First-principles data

We ran PBEsol on monoclinic Ga4Cd in C2/m (remark: without LO-TO splitting) and found that its highest phonon wavenumber at q = 0 (without LO–TO splitting) is 207 cm⁻¹.

When orthorhombic ordered ZnSe0.6Te0.4 in Imm2 is calculated with Stillinger-Weber (force field), the incompressibility is 74 GPa.

We ran r2SCAN on monoclinic HfSn2PtS8 in C2/m (under biaxial strain of +1.5% in the (100) plane) and found that its mean atomic volume is 23.2 Å³/atom.

When tetragonal LuMo5 in P4/mmm is calculated with PBEsol, the mean atomic volume is 16.5 Å³/atom.

Experimentally, MgO (Fm-3m) has a formation enthalpy of -601.6 kJ/mol (298 K, microcrystal). When tetragonal magnesia (MgO) in P4_2/mnm is calculated with MACE-MPA-0 (machine-learned potential), the formation energy per atom is -2.74 eV/atom.

In the lab, WP2 (C2/m) shows a volume of 14.60 Å³/atom (diffraction). When alpha-tungsten diphosphide is calculated with PET-OMAD-S (machine-learned potential), the mean atomic volume is 14.5 Å³/atom.

When trigonal Pt2Ag in P-3m1 is calculated with LDA, the DOS near E_F (about ±0.2 eV) is 1.015 states/eV per atom and the mean Fermi speed is 4.548 10⁵ m/s.

When tetragonal LuPd2Ga2 in I4/mmm is calculated with PBEsol (remark: without LO-TO splitting), the highest phonon wavenumber at q = 0 (without LO–TO splitting) is 271 cm⁻¹.

We ran PBEsol on rhombohedral sodium antimony disulfide (NaSbS2) in R3m (remark: without LO-TO splitting) and found that its highest phonon wavenumber at q = 0 (without LO–TO splitting) is 257 cm⁻¹.

When orthorhombic ZrMn2B4 in Imm2 is calculated with PBEsol+DMFT, the largest persistent d-electron local moment in the paramagnet is 2.092 μB and the largest instantaneous d-shell magnetic moment is 2.667 μB.

Experimentally, BaO2 (I4/mmm) has a volume of 16.52 Å³/atom (diffraction). When orthorhombic barium peroxide (BaO2) in Immm is calculated with MACE-MPA-0 (machine-learned potential), the mean atomic volume is 18.7 Å³/atom.

In experiments on unstrained SrNiF6 (R-3m), the volume is 12.02 Å³/atom (diffraction). When SrNiF6 in R-3m (-3% biaxial strain in the (11-20) plane) is calculated with r2SCAN, the mean atomic volume is 11.7 Å³/atom.

When KSrRhF6 in P312 (+0.5% biaxial strain in the (11-20) plane) is calculated with r2SCAN, the a-axis length is 5.856 Å, the length of lattice vector c is 5.070 Å, the mass density is 3.810 g/cc, the mean nearest-neighbour distance is 2.105 Å, the d_min(K–first shell) is 2.508 Å and the maximum distance from K to its first-shell neighbors is 2.512 Å.

When orthorhombic CdAsP in I2_12_12_1 is calculated with vdW-DF3-opt1, the calculated minimum direct band gap is 1.082 eV.

When tetragonal NiAu3 in I4/mmm is calculated with revTPSS (remark: doubtful), the mean Fermi speed is 5.631 10⁵ m/s.

When hexagonal Zn3Si in P6_3/mmc is calculated with r2SCAN, the DOS near E_F (about ±0.2 eV) is 0.351 states/eV per atom.